Computed values

PBE run on clinoenstatite (magnesium metasilicate) (space group P2₁/c, monoclinic) finished: cell volume per atom = 10.8 Å³/atom [lab value: volume = 10.41 Å³/atom (diffraction)]